Simulation summary

When unstrained Bi2GeO5 (Cmc21) is measured, the volume is 14.46 Å³/atom (diffraction). Calculations on Bi2GeO5 [Cmc21] ((001)-plane biaxial strain: +3%) with DFT-PBEsol yield a cell volume per atom of 15.1 Å3/atom.
With HSE06+D3, we obtain for C12H12N2Te2 [P-1] (at 3 GPa) a cell volume per atom of 9.8 Å3/atom.
Calculations on a 2D slab of Zr2S3Se with DFT (LDA) yield a calculated lowest direct band-gap energy E_dir of 0.834 eV.
Calculations on MnPt3Ni12 [P4/mmm] with BEEF-vdW (remark: doubtful: it includes the strain energy of another functional's geometry) yield a formation energy from the elements of -0.05 eV/atom.
With DFT-HSE06, we obtain for TiPt6Sn [P4/mmm] a cell volume per atom of 15.6 Å3/atom.
Calculations on ScGa2Al4P7 [Imm2] with DFT-r2SCAN yield a theoretical density of 2.850 g/cm3, an average distance from each atom to its closest neighbor of 2.384 Å, an a-axis length of 3.893 Å, a cell length b of 3.894 Å, a lattice constant c of 39.13 Å and an average of the 4 shortest interatomic distances from the Sc site of 2.544 Å.
With SevenNet-0 (machine-learned potential), we obtain for Fe3Pb [P63/mmc] a formation energy from the elements of 0.27 eV/atom.
With DFT (LDA), we obtain for C2P4O4Se3 [C2/c] an effective mass of electrons of 0.88 m₀.
Calculations on MgZn4SSe4 [I-4m2] with DFT-PBEsol yield a formation energy from the elements of -0.79 eV/atom.
With HSE12, we obtain for LiNbIrIn [F-43m] an effective mass of electrons of 0.37 m₀.
With DFT-r2SCAN, we obtain for Y4Ag3Zn [P4/mmm] ((001)-plane biaxial strain: -1%) a cell volume per atom of 23.3 Å3/atom.
With DFT-PBEsol, we obtain for Ag4Al3 [I4mm] ((001)-plane biaxial strain: -1.2%) a strain energy Es of 2.054 meV per atom and an average in-plane stress (σxx + σyy)/2 (tensile > 0) of -1.831 GPa.